crystal, symmetry, method, calculated energy gap [eV], observed
Fe-langasite Ba₃Fe₃TaSi₂O₁₄, -, HSE06, 4.10, -
EuMg2Bi2, P-3m1, HSE06, 0.98, "band gap = 0.3 eV (powder, thermal gap from Arrhenius fit of intrinsic resistivity)"
Rb4Np3ZrS8, R-3m, HSE06, 0.00, -
Bi25FeO39, R3, HSE06, 3.32, -
cesium yttrium beryllium selenide CsYBeSe₃, Cmcm, r2SCAN+rVV10, 2.47, -
strontium lutetium tungsten oxide Sr₂LuWO₆, C2/m, HSE06, 1.22, -
yttrium hafnium sulfide Y₆HfS₈, Fm-3m, HSE06, 0.00, -
Sr3ScBi3, C2/m, r2SCAN+rVV10, 0.88, -